Simulation summary

## Al2CS (space group R3m, no. 160), -1.2% (0001) biaxial strain
PBE+D3 results
conduction-band effective mass: 0.33 m₀

## O4Sn3Zn (space group Pmm2, no. 25), at p = 4.5 GPa
PBE+D3(BJ) results
volume: 15.4 Å^3/atom

## ordered Sc0.4In0.2Al0.4N (space group I4/mmm, no. 139), uniaxial strain ∥ [001]: +2%, transverse dimensions constant
DFT-PBEsol results
remark: doubtful
harmonic average of the effective mass of holes over crystal directions: 0.317 m₀

## cubic HfO2 (space group Fm-3m)
DFT (LDA) results
E_f: -3.97 eV atom⁻¹
experiment: HfO2 (phase not stated): formation enthalpy = -1114 kJ/mol (298 K)

## CHfNZr (space group P-6m2, no. 187), (0001)-plane biaxial strain: -3%, cell clamped out of plane
AM05 results
calculated band gap: 0.00 eV

## MoNb (space group Cmmm, no. 65), -2% (001) biaxial strain
DFT (LDA) results
average DOS within approximately ±0.2 eV of the Fermi level: 0.577 states/eV per atom
mean carrier speed at the Fermi energy: 8.206 10⁵ m/s
energy relative to the unstrained structure: 15.50 meV/atom
⟨σ_∥⟩ (tension positive): -7.579 GPa

## O6PbSrZr2 (space group Pmm2, no. 25)
DFT-PBEsol results
remark: doubtful: it includes the strain energy of another functional's geometry
E_f: -3.04 eV atom⁻¹

## ordered W0.75Mo0.25O3 (space group Pmm2, no. 25), +0.8% uniaxial strain parallel to [010]
DFT-PBE results
remark: doubtful
harmonic average of the effective mass of holes over crystal directions: 1.706 m₀

## AuIn3Sn (space group Cm, no. 8), -1.2% (001) biaxial strain
PET-MAD-S 1.6 (machine-learned potential) results
volume: 24.4 Å^3/atom

## PtS4Zr (space group P2/m, no. 10), -2% (100) biaxial strain
PBE+D3(BJ) results
harmonic average of the effective mass of holes over crystal directions: 0.529 m₀
energy relative to the unstrained structure: 7.734 meV/atom
⟨σ_∥⟩ (tension positive): -3.041 GPa

## Sc (space group Fm-3m, no. 225)
AM05 results
volume: 23.8 Å^3/atom
experiment: volume = 23.41 Å³/atom (diffraction)

## MgPb3S5Sn (space group I4mm, no. 107)
PET-OMAD-S (machine-learned potential) results
volume: 24.0 Å^3/atom